Simulation summary

Formula  Symmetry  System  Theory  Remark  Result  experiment
AgHg2GaS4  I-42m  -  DFT-r2SCAN  -  softest optical mode frequency at q = 0 (negative if unstable) 24.13 cm⁻¹  -
Ag2AlBTe4  I-4  -  DFT-r2SCAN  -  E_f -0.14 eV per atom  -
Ti2Ru3Ni  R-3m  -  DFT-PBEsol  -  elastic tensor component C33 380.8 GPa; elastic tensor component C44 88.15 GPa; unscreened plasma energy averaged over polarisation directions 3.377 eV; intraband plasma frequency ωp (E ∥ ab) 3.480 eV; intraband plasma frequency ωp (E ∥ c) 3.160 eV; direction-averaged ρλ 9.548 10⁻¹⁶ Ω m²  -
Ti3Ga  Pm-3n  -  DFT-r2SCAN  -  E_f -0.34 eV per atom  -
MnFe2Co3  P4/mmm  (110) in-plane biaxial strain of -2.4%  MEAM (force field)  -  cell volume per atom 11.2 Å^3/atom  -
B1 InN  -  +3% uniaxial deformation along [110]  r2SCAN+SOC  -  strain energy per atom 9.365 meV per atom; σ_uniaxial (tensile > 0) 7.715 GPa  -
ordered GaAs0.5Sb0.5  P3m1  -  DFT-PBEsol  without LO-TO splitting  ω_max(Γ) 253 cm⁻¹  -
AgP3O6  P2/m  -  DFT-r2SCAN  -  E_f -1.03 eV per atom  -
AlTe  Fm-3m  -  DFT (LDA)  -  average DOS within approximately ±0.2 eV of the Fermi level 0.431 states/eV per atom; mean magnitude of the group velocity on the Fermi surface 10.08 10⁵ m/s  -
Be2Si2P3Bi  C2  -  N12  without LO-TO splitting  ω_max(Γ) 632 cm⁻¹  -
rhombohedral BaBiO3  R-3  -  HSE03  doubtful: the cell's symmetry or starting geometry may have kept it from a lower structure  calculated smallest valence-to-conduction band gap at the same k-point 1.667 eV  -
La2NiZn  Fm-3m  -  DFT-r2SCAN  -  cell volume per atom 24.3 Å^3/atom  -
CsRbMgSe2  I-4m2  -  DFT-PBEsol  doubtful  harmonic average of the effective mass of holes over crystal directions 3.096 m_0  -
MgHgSi2Sb4  I-4  -  MN15-L  -  calculated smallest valence-to-conduction band gap at the same k-point 0.806 eV  -
LaCd2HgSi  I4mm  -  PET-OMat-S (machine-learned potential)  -  K0 66 GPa  -
Na2PbGeSe4  Cm  (010) in-plane biaxial strain of +0.75%  DFT-PBEsol  -  cell volume per atom 24.5 Å^3/atom  -
Ag2AuIn  F-43m  -  PET-MAD-S 1.6 (machine-learned potential)  without LO-TO splitting  ω_max(Γ) 128 cm⁻¹  -
CsCl-type H4NF  -  -  SCAN0  -  cell volume per atom 5.6 Å^3/atom  H4NF (P63mc): volume 10.17 Å³/atom (diffraction)
CaCu2Sn2  C2/m  -  MACE-MPA-0 (machine-learned potential)  without LO-TO splitting  ω_max(Γ) 195 cm⁻¹  -
Pt4Al3GaGe4  P-43m  -  DFT-r2SCAN  -  cell volume per atom 17.4 Å^3/atom  -
IrRh3In4  Im-3m  -  DFT-PBEsol  -  calculated electronic band gap 0.00 eV  -
ordered BeSnP1.5Sb0.5  C2  -  DFT-PBEsol  -  E_f -0.14 eV per atom  -
MgBi2ZrO6  R-3  -  DFT (LDA)  -  E_f -2.56 eV per atom  -
ordered In0.5Ga0.5S0.5Se0.5  P3m1  (0001) in-plane biaxial strain of +1.5%  CAM-B3LYP  -  calculated electronic band gap 3.52 eV  -
BaLaCu2Bi2  P-3m1  -  DFT-r2SCAN  -  mass per unit volume 7.985 g cm⁻³; avg. NN distance rNN 2.927 angstrom; unit-cell parameter a 4.597 angstrom; unit cell dimension c 9.333 angstrom; mean distance d_avg of the 3 nearest atoms from the Cu site 2.679 angstrom  -
AgBiS2  P-4m2  at the lattice parameters of AgInS2  DFT-HSE06  -  calculated smallest valence-to-conduction band gap at the same k-point 0.826 eV  -
1T-SiTe2  P-3m1  +2% uniaxial deformation along [11-20]  HSE06+D3(BJ)  without LO-TO splitting  ω_max(Γ) 359 cm⁻¹  -
AgInTe2  I-42m  (110) in-plane biaxial strain of -0.5%  vdW-DF-cx  -  calculated smallest valence-to-conduction band gap at the same k-point 0.982 eV  unstrained AgInTe2 (I-42d): smallest direct gap 1.12 eV (300 K, absorption)
LiS8  P-1  under 6 GPa  r2SCAN+D3(BJ)  -  average DOS within approximately ±0.2 eV of the Fermi level 0.219 states/eV per atom  -
PbZnSnTe3  Imm2  -  DFT (LDA)  doubtful: it includes the strain energy of another functional's geometry  E_f -0.22 eV per atom  -
Ca2OTe  P4/nmm  -  DFT-r2SCAN  -  elastic tensor component C11 84.05 GPa; elastic tensor component C12 83.91 GPa; elastic tensor component C13 19.45 GPa; elastic tensor component C33 102.8 GPa; elastic tensor component C44 21.30 GPa  -
Au2MnGeS4  I-4  -  DFT-PBEsol  -  cell volume per atom 20.8 Å^3/atom  -